Computed values

Sr₅Nb₄O₁₅ (P3̄c1, No. 165) was studied in HSE06, where its formation energy equals -3.0 eV/atom.

AlB2-type YSi₂ was studied in HSE06+D3, where its formation energy equals -0.7 eV/atom.

Ba2B6O9(OH)4 (P21) was studied in vdW-DF3-opt2, where its formation energy equals -2.4 eV/atom.

In experiments on TlBr (Pm-3m), the formation enthalpy is -173.2 kJ/mol, or -0.8975 eV/atom (298.15 K). Within r²SCAN+D3, CsCl-type TlBr (Pm-3m) is found to have a formation energy of -1.0 eV/atom.

orthorhombic LaRhO₃ was studied in revPBE+D3, where its formation energy equals -2.1 eV/atom.

Within vdW-DF-cx, Ti₂AlC MAX phase (P6₃/mmc, No. 194) is found to have a formation energy of -0.8 eV/atom.

Experimentally, Th3N4 (R-3m) has a formation enthalpy of -309.5 kcal/mol (298 K). Within optB88-vdW, Th3N4 (R-3m) is found to have a formation energy of -1.8 eV/atom.

When InSe (R3m) is measured, the formation enthalpy is -118 kJ/mol (at 298 K). γ-InSe (R3m) was studied in PET-MAD (a learned potential that was trained on r²SCAN), at its own relaxed structure and not DFT's, where its formation energy equals -0.7 eV/atom.